Simulation summary

WRu3CoSi5 (P4mm) was studied in DFT-PBEsol, where its density of states N(E) averaged over approximately E_F ± 0.2 eV equals 0.476 states/eV per atom. Within MS0, HfPd2Ge2 (I4/mmm) is found to have a density of states N(E) averaged over approximately E_F ± 0.2 eV of 0.451 states/eV per atom. CuAu7 (I4/mmm) was studied in DFT-PBEsol (remark: doubtful), where its density of states N(E) averaged over approximately E_F ± 0.2 eV equals 0.261 states/eV per atom. Within r²SCAN+rVV10, Ti3SbTe6 (R-3) is found to have a density of states N(E) averaged over approximately E_F ± 0.2 eV of 0.774 states/eV per atom. Within MS-PBEl, Al5Cu4Mn (P4/mmm) (on the lattice of MnCu4Zn5) is found to have a density of states N(E) averaged over approximately E_F ± 0.2 eV of 0.360 states/eV per atom and a largest on-site spin moment of 2.452 μB. Within DFT (LDA), GaSc5Te4 (I4/m) is found to have a density of states N(E) averaged over approximately E_F ± 0.2 eV of 0.539 states/eV per atom. Within DFT-PBEsol, Ta2TiGe2 (P4/mbm) is found to have a density of states N(E) averaged over approximately E_F ± 0.2 eV of 0.339 states/eV per atom. AlMn2B2 MAB phase (+2% uniaxial strain along [001]) was studied in DFT-HSE06, where its density of states N(E) averaged over approximately E_F ± 0.2 eV equals 0.104 states/eV per atom, its spin polarisation near the Fermi level equals 98.96 %, its largest on-site spin moment equals 0.631 μB, its strain energy equals 5.973 meV/atom and its applied uniaxial stress (σ > 0 for tension) equals 10.68 GPa. Experimentally, unstrained AlMn2B2 (Cmmm) has an ordered moment of 0.71 μB (for Mn, 1.6 K, neutron powder diffraction). VHf2Ge2 (P4/mbm) was studied in BEEF-vdW, where its density of states N(E) averaged over approximately E_F ± 0.2 eV equals 0.555 states/eV per atom. Within DFT-r2SCAN, In3AsSb2 (Cm) (+0.8% uniaxial strain along [010]) is found to have a density of states N(E) averaged over approximately E_F ± 0.2 eV of 0.378 states/eV per atom. Zr2WVC4 (R-3m) was studied in LDA (VWN), where its density of states N(E) averaged over approximately E_F ± 0.2 eV equals 0.395 states/eV per atom. Cu4Ti3Co (P4mm) (+3.6% shear strain between [110] and [001]) was studied in rSCAN, where its density of states N(E) averaged over approximately E_F ± 0.2 eV equals 0.965 states/eV per atom. Cr4V5 (I4/mmm) was studied in DFT (LDA), where its density of states N(E) averaged over approximately E_F ± 0.2 eV equals 0.950 states/eV per atom. Within DFT-r2SCAN, Ga3Rh4Zr (R-3m) (+1% biaxial strain in the (0001) plane) is found to have a density of states N(E) averaged over approximately E_F ± 0.2 eV of 0.554 states/eV per atom, a strain energy of 2.442 meV/atom and a mean in-plane stress σ_∥ (positive = tensile) of 2.933 GPa. RuNbO4 (Cmmm) (on the lattice of NbGeO4) was studied in LAK, where its density of states N(E) averaged over approximately E_F ± 0.2 eV equals 0.318 states/eV per atom, its spin polarisation near the Fermi level equals -66.06 % and its largest on-site spin moment equals 0.974 μB. Within DFT-HSE06, W3Co2Al3 (P-62m) (-1.2% biaxial strain in the (11-20) plane) is found to have a density of states N(E) averaged over approximately E_F ± 0.2 eV of 0.415 states/eV per atom, a strain energy of 3.801 meV/atom and a mean in-plane stress σ_∥ (positive = tensile) of -3.544 GPa. Within LAK, Al2Nb3 (P4/mbm) (at 10 GPa) is found to have a density of states N(E) averaged over approximately E_F ± 0.2 eV of 0.339 states/eV per atom. Within WC, PdNiSrSi (P-6m2) is found to have a density of states N(E) averaged over approximately E_F ± 0.2 eV of 0.549 states/eV per atom and a relative total energy (R3m phase taken as zero) of -1.93 meV/atom. PdHf2C (Cmcm) was studied in DFT-PBEsol, where its density of states N(E) averaged over approximately E_F ± 0.2 eV equals 0.561 states/eV per atom. Within DFT-HSE06, GaTa6Si (P-6m2) is found to have a density of states N(E) averaged over approximately E_F ± 0.2 eV of 0.729 states/eV per atom. UNCl (P4/nmm) was studied in rVV10 (remark: doubtful), where its density of states N(E) averaged over approximately E_F ± 0.2 eV equals 1.331 states/eV per atom and its spin polarisation near the Fermi level equals 100 %. Within mTASK, Cr5Ru3 (Cmmm) (on the lattice of Cr5Fe3) is found to have a density of states N(E) averaged over approximately E_F ± 0.2 eV of 0.896 states/eV per atom. GeBi2Se4 (R-3m) (+0.8% biaxial strain in the (0001) plane) was studied in DFT (LDA), where its density of states N(E) averaged over approximately E_F ± 0.2 eV equals 0.429 states/eV per atom. Within SG4, MgNiCe (P-62m) is found to have a density of states N(E) averaged over approximately E_F ± 0.2 eV of 1.819 states/eV per atom.